r²SCAN+rVV10 gives orthorhombic Cs2CaMgBi2 in Ibam a magnetization M of 0.00 μ_B/atom.
r²SCAN gives LuOCl in R-3m a mean atomic volume of 19.0 A^3/atom.
r²SCAN gives tetragonal CaMg2Si2 in P4/mmm (ISPIN = 1) a volumetric mass density of 2.26 g/cm³, a cohesive energy of the solid of 3.29 eV per atom and a total density of states (TDOS) at EF of 0.28 per eV per atom.
HSEsol gives tetragonal RbTlCl2 in P4/mmm a formation enthalpy of -1.55 eV per atom.
HSE06 gives orthorhombic Si2O3(SO4) in C2221 a calculated bandgap of 7.50 eV.
PBE gives cubic NaFeAlH6 in F-43m a magnetization M of 0.00 μ_B/atom.
r²SCAN gives Cu2Ni3O8 in C2/m a maximum on-site magnetic moment of 0.58 μ_B, a net magnetization of 0.00 T and a ferromagnetic stabilization energy relative to the lowest competing magnetic order of -52 meV per magnetic atom.
HSE06 gives hexagonal lithium molybdenum selenide in P63/m a calculated bandgap of 0.00 eV.
r²SCAN+rVV10 predicts that tetragonal Cs2PdI2Br4 in I4/mmm has a bulk modulus of 18 GPa.
r²SCAN gives cubic Li2MgPb in Fm-3m a volumetric mass density of 5.26 g/cm³, an energy relative to competing phases of 34 meV/atom, a cohesive energy of the solid of 2.23 eV per atom and a total density of states (TDOS) at EF of 0.22 per eV per atom.
r²SCAN, of the electrons alone gives rhombohedral Li2HgSc2Te5 in R3m a RI of 3.136 and a refractive index anisotropy (Δn) of 0.228.
r²SCAN+U predicts that Sr3CoO4Cl in P4mm has a magnetization M of 0.00 μ_B/atom.
PBE predicts that tetragonal thorium oxytelluride in P4/nmm has a mean atomic volume of 22.0 A^3/atom. As measured, ThOTe (P4/nmm) has a volume of 21.47 Å³/atom (diffraction).
DD-RSH-CAM with spin-orbit coupling predicts that calcite-type gallium borate has a calculated DD-RSH-CAM direct–fundamental gap difference Eg,dir − Eg of 0.00 eV.
HSE06 gives orthorhombic LiCu2O2 in Pnma a calculated bandgap of 2.32 eV.
r²SCANh predicts that Mg3ZnBeSe5 in P1 has a calculated bandgap of 3.71 eV.
optB86b-vdW predicts that trigonal Ca3PdBr4 in P-3m1 has a formation enthalpy of -1.67 eV per atom.
r²SCAN gives monoclinic NaCr5Se8 in C2/m a mean atomic volume of 20.9 A^3/atom.
HSE06 gives wurtzite-derived Zn2PN3 a calculated bandgap of 4.17 eV. As measured, it has a band gap of 4.2 eV (powder, N K-edge X-ray emission and absorption spectroscopy).
r²SCAN+rVV10 gives tetragonal Cs2SiH2Br4 in P4/mmm a formation enthalpy of -1.13 eV per atom.
r²SCAN predicts that NH4NiCl3 in P63 has a mean atomic volume of 13.9 A^3/atom.
GW (G0W0@r²SCAN) predicts that B4 magnesium sulfide has a calculated bandgap of 5.60 eV.
r²SCAN+rVV10 gives orthorhombic Cs2Ag2CrS4 in Ibam a magnetization M of 0.00 μ_B/atom.
PBE0 predicts that monoclinic CsCO2F in Cm has a calculated bandgap of 7.47 eV.